First-principles data

[DFT (PBEsol)] CuUKS₃ (Cmcm), uniaxial strain ε = +1% along [001]: atomic volume = 22.8 Å3/atom [lab value: unstrained CuUKS3 (Cmcm): volume 23.66 Å³/atom (293 K, diffraction)]